Compound, Symmetry, System, measured, Theory, Remark, Result
Sb2O5, C2/c, -, Sb2O5 (phase not stated): band gap 3.0 eV (anodic passive film on the metal), r2SCAN0, -, calculated band gap 3.83 eV
FeBiBa2S5, Pnma, -, "band gap 1.28 eV (orthorhombic Pnma, powder, UV-vis-NIR absorption)", r2SCAN meta-GGA, -, calculated band gap 1.39 eV
Sr2ZnSn2OS6, P-421m, on the r2SCAN structure, band gap 3.52 eV (tetragonal), PBE0, -, calculated band gap 3.81 eV
rhombohedral AlLaO3, R-3c, -, volume 10.85 Å³/atom (diffraction), revPBE, -, volume 11.4 Å³/atom
CTGS (TaGa3Ca3Si2O14), -, -, "C11 156.3 GPa (impedance and pulse-echo), C12 74.6 GPa (296 K, at constant electric field), C13 70.6 GPa (4.2 K, ultrasonic pulse-echo)", HSE06+D3, -, isotropic shear modulus 42.7 GPa; isotropic Young's modulus 114 GPa; isotropic Poisson's ratio 0.336; elastic constant C11 164 GPa; elastic constant C12 80.1 GPa; elastic constant C13 83.2 GPa
MnBr2, P-3m1, -, "ordered moment 5 μB (CdI2 type, for Mn)", revPBE+D3, D3 may have made this false, spin moment of Mn 4.38 μB
CdSb, Pbca, -, "a = 6.47 Å (300 K, on the paper's own axes)", r2SCAN0, -, lattice constant a 6.487 Å; lattice constant b 8.294 Å; lattice constant c 8.604 Å
MgBa3Sb2O9, P63/mmc, -, -, HSEsol, "of the electrons alone, at long wavelengths", refractive index 1.90; birefringence 0.0258
cubic perovskite SnBaO3, -, -, -, RPBE, -, elastic constant C33 226 GPa; elastic constant C44 85.5 GPa; elastic constant C66 85.5 GPa
thenardite-type Cd2SiO4, -, -, "bulk modulus 119.5 GPa (by diffraction, on a single crystal)", DFT (PBE), -, bulk modulus 109 GPa
zinc blende AlAs, F-43m, -, formation enthalpy -27.8 kcal/mol (298 K), SCAN, -, energy of formation -0.61 eV/atom
Cu12Sb4S13, I-43m, -, "formation enthalpy -929.8 kJ/mol (powder, 298 K, EMF with a Cu+ solid electrolyte)", rVV10, -, energy of formation -0.26 eV/atom